G0W0 from r2SCAN gives InTeS (space group P2₁/c, No. 14) a calculated band gap by G0W0 of 1.28 eV.

G0W0 from r2SCAN predicts that wurtzite gallium monoarsenide has a calculated band gap by G0W0 of 1.55 eV. In experiments on GaAs (phase not stated), the band gap is 1.42 eV (crystalline material).

G0W0 from r2SCAN predicts that Cs2TeO2F4 (space group I4/mmm) has a calculated band gap by G0W0 of 7.20 eV.

G0W0 from r2SCAN predicts that CdZn2Te3 (space group Cc) has a calculated band gap by G0W0 of 2.22 eV.

G0W0 from r2SCAN gives Zn₄TeSe₃ (space group I4̄2m, No. 121) (against: water) a calculated band gap by G0W0 of 2.54 eV.

G0W0 from r2SCAN predicts that ZnBa₂Ge₂O₇ (space group P4̄2₁m, No. 113) has a calculated band gap by G0W0 of 6.01 eV.

G0W0 from r2SCAN predicts that Ag2HgI2 (space group R-3m) (atoms: as cut) has a calculated band gap by G0W0 of 2.39 eV.

G0W0 from r2SCAN predicts that Bi₂OF₄ (space group C2/c, No. 15) has a calculated band gap by G0W0 of 6.47 eV.

G0W0 from r2SCAN gives Sb2Te2S (space group Pnma) a calculated band gap by G0W0 of 0.68 eV.

G0W0 from r2SCAN predicts that Al₂InN₃ (space group Cmc2₁, No. 36) has a calculated band gap by G0W0 of 3.94 eV.

G0W0 from r2SCAN gives HoScO₃ (holmium scandium oxide) (space group Pnma, No. 62) (remark: 4f levels left out) a calculated band gap by G0W0 of 7.22 eV. When HoScO3 (Pnma) is measured, the band gap is 5.95 eV (film, ellipsometry).

G0W0 from r2SCAN gives ScBiTeO₆ (space group P3̄1c, No. 163) a calculated band gap by G0W0 of 4.09 eV.

G0W0 from r2SCAN predicts that wurtzite gallium mononitride (space group P6₃mc, No. 186) has a calculated band gap by G0W0 of 3.50 eV. When GaN (P63mc) is measured, the band gap is 3.3 eV (wurtzite).

G0W0 from r2SCAN gives La4Se7S (space group P1) a calculated band gap by G0W0 of 0.79 eV.

G0W0 from r2SCAN gives AlSiP₃ (space group Pnma, No. 62) a calculated band gap by G0W0 of 0.95 eV.

G0W0 from r2SCAN gives BeSnAsP (space group Cc) a calculated band gap by G0W0 of 1.58 eV.

G0W0 from r2SCAN predicts that Be₃SrO₄ (space group P6̄2c, No. 190) has a calculated band gap by G0W0 of 6.79 eV.

G0W0 from r2SCAN predicts that Mg2C3 (space group C2/m) has a calculated band gap by G0W0 of 2.79 eV.

G0W0 from r2SCAN predicts that HgAs2 (space group P-3m1) has a calculated band gap by G0W0 of 0.98 eV.

G0W0 from r2SCAN gives Lu₂O₂S (lutetium oxysulphide) (space group P3̄m1, No. 164) a calculated band gap by G0W0 of 4.76 eV. In the lab, it shows a band gap of 4.48 eV (powder, diffuse reflectance).

G0W0 from r2SCAN gives Hg₂MgTe₃ (space group Cc, No. 9) a calculated band gap by G0W0 of 1.21 eV.

G0W0 from r2SCAN predicts that CaTaO4 (space group P-1) has a calculated band gap by G0W0 of 6.12 eV.

G0W0 from r2SCAN predicts that Cd₂Si₂AsP₃ (space group C2, No. 5) has a calculated band gap by G0W0 of 2.00 eV.

G0W0 from r2SCAN gives Zn₄MgTe₅ (space group I4̄, No. 82) (against: ZnTe) a calculated band gap by G0W0 of 2.85 eV.